[PET-MAD-S 1.6 (machine-learned potential)] beta-Li3PO4 in Pmn21, -0.75% biaxial strain in the (100) plane: energy relative to the unstrained cell = 0.443 meV/atom, mean in-plane stress, positive in tension = -1.011 GPa
[r2SCAN] Ge3Si3N8 in P-6: lowest optical phonon at the zone centre (negative if imaginary) = 145.6 cm⁻¹
[r2SCAN] ordered InSe0.75S0.25, nanosheet, +2.4% biaxial strain in its plane: mean distance to the nearest neighbour = 2.630 Å, height between the outermost atoms = 5.271 Å, shortest distance from S to its first shell of neighbours = 2.564 Å, longest distance from S to its first shell of neighbours = 2.576 Å
[PBE] ordered Ga0.5Al0.5Bi in P-4m2, No. 115, +2% uniaxial strain along [001]: volume = 34 Å³ per atom
[revPBE] Mn-Pt-Co compound MnPtCo2 in P4mm, No. 99 (remark: doubtful: it includes the strain energy of another functional's geometry): formation energy = 0.0 eV per atom
[HSEsol] thallium lead triiodide in Cmcm, No. 63: calculated smallest direct gap = 2.806 eV; vs expt.: band gap 2.25 eV (single crystal)
[PET-OMat-S (machine-learned potential)] ordered W0.375Mo0.625 in Cmm2, No. 35: shear modulus (Hill average) = 122.9 GPa, Young's modulus (Hill average) = 319.1 GPa, Poisson's ratio (Hill average) = 0.299, longitudinal speed of sound in a polycrystal = 5.646 km/s, transverse speed of sound in a polycrystal = 3.025 km/s, elastic Debye temperature = 399.6 K
[r²SCAN+rVV10] copper thiogallate in P4/mmm, No. 123, -2.4% uniaxial strain along [001]: density of states within about 0.2 eV of the Fermi level = 0.344 states/eV per atom, mean Fermi velocity = 7.035 10⁵ m/s, energy relative to the unstrained cell = 5.467 meV/atom, uniaxial stress, positive in tension = -4.774 GPa
[PBEsol] ordered Hf0.5Zr0.5GeO4 in I-4, No. 82, +1.5% biaxial strain in the (100) plane: energy relative to the unstrained cell = 5.305 meV/atom, mean in-plane stress, positive in tension = 5.359 GPa
[PBEsol] rhombohedral perovskite lanthanum aluminum oxide, +2.25% uniaxial strain along [11-20], other dimensions held (remark: doubtful): hole mass (harmonic mean over directions) = 1.059 m_e
[PBE] ordered In0.5Ga0.5P0.5As0.5 in R3m, No. 160, +0.5% biaxial strain in the (0001) plane: volume = 25 Å³ per atom
[HSE06@PBE] Hf2ZrGeO8 in P2/m, No. 10, -0.5% biaxial strain in the (001) plane: calculated smallest direct gap = 4.437 eV
[MS2] GePb4C in Cm, No. 8: density of states within about 0.2 eV of the Fermi level = 0.341 states/eV per atom
[HSEsol] cuprous iodide, nanosheet, +3% uniaxial strain in its plane, at right angles to a shortest lattice vector: calculated smallest direct gap = 3.366 eV
[LDA] beta-gallium monoselenide in P6_3/mmc, No. 194, +2.25% shear strain between [1-100] and [0001]: hole mass (harmonic mean over directions) = 0.194 m_e, energy relative to the unstrained cell = 0.350 meV/atom, shear stress = 0.210 GPa; vs expt.: unstrained GaSe (hexagonal, P63/mmc): hole mass 0.2 m_e (along c)
[r2SCAN] Nd-La-Cr-Ga compound NdLaCrGa6 in F-43m, No. 216: density of states within about 0.2 eV of the Fermi level = 0.687 states/eV per atom, spin polarisation near the Fermi level = 36.69 %, largest spin moment on one atom = 3.034 μB
[rev-vdW-DF2] half-Heusler titanium cobalt antimonide in F-43m, No. 216, at 6 GPa: volume = 16 Å³ per atom
[GW (G₀W₀@PBE)] delafossite copper indium oxide, -3% uniaxial strain along [0001]: calculated smallest direct gap = 1.776 eV
[GLLB-SC] ordered Mg0.375Cd0.25Zn0.375Se in Cmm2, No. 35: calculated band gap = 2.8 eV
[PBEsol] TiSiC2 in P3m1, No. 156: formation energy = 0.3 eV per atom
[PET-OMAD-S (machine-learned potential)] proustite (silver orthothioarsenite): volume = 20 Å³ per atom; vs expt.: volume 20.98 Å³/atom (diffraction)
[rev-vdW-DF2] c-boron monoarsenide: shear modulus (Hill average) = 124.1 GPa, Young's modulus (Hill average) = 282.5 GPa, elastic constant C11 = 263.2 GPa, elastic constant C12 = 63.51 GPa, elastic constant C44 = 143.6 GPa; vs expt.: shear modulus 128 GPa (cubic), Young's modulus 388 GPa (cubic, single crystal), C11 291 GPa (single crystal, 295 K, picosecond interferometry), C12 76 GPa (single crystal, 295 K, picosecond interferometry), C44 149 GPa (zinc blende, single crystal, 300 K, picosecond ultrasonics with literature bulk modulus)
[PBEsol] ordered Ta0.5Nb0.5P in C2, No. 5, C2 order: density = 8.998 g/cm³, mean distance to the nearest neighbour = 2.512 Å, lattice constant a = 4.691 Å, lattice constant b = 11.27 Å, lattice constant c = 9.377 Å, β of the conventional cell = 90.00 °
[LDA] Ni-Al compound Ni2Al5 in R-3m, No. 166, -0.8% biaxial strain in the (0001) plane: volume = 13 Å³ per atom
[LDA] ordered SnS0.75Se1.25 in Cm, No. 8, Cm order with 50% unlike pairs: calculated smallest direct gap = 0.631 eV
[r2SCAN] Pb3HfZrTiO9 in P3m1, -1% biaxial strain in the (0001) plane: lattice constant a = 5.710 Å, lattice constant c = 7.217 Å, density = 8.827 g/cm³, mean distance to the nearest neighbour = 2.076 Å, shortest distance from Ti to its first shell of neighbours = 1.903 Å, strain normal to the (0001) plane = 0.772 %
[PBEsol] Fe-Co compound Fe3Co in Pmm2, No. 25, on the lattice of Ru3Co: mean distance to the nearest neighbour = 2.464 Å, mean distance from the Fe site to its 12 nearest neighbours = 2.657 Å
[PBEsol] Sb3GaAs4 in R3m, No. 160, on the lattice of In3GaAs4: density of states within about 0.2 eV of the Fermi level = 0.403 states/eV per atom
[PET-OMAD-S+D3(BJ) (machine-learned potential)] GaBAs2 in P-4m2, No. 115: volume = 17 Å³ per atom
[PBE0] GaB3N2P2 in Imm2, No. 44, -0.8% biaxial strain in the (010) plane: calculated band gap = 2.7 eV
[optB88-vdW] Ru3NiGeSi3 in Pm, on the lattice of Pt3NiGeSi3: density of states within about 0.2 eV of the Fermi level = 0.799 states/eV per atom
[PBEsol] Ta-W-Mo compound Ta2WMo2 in C2/m, No. 12: density of states within about 0.2 eV of the Fermi level = 0.497 states/eV per atom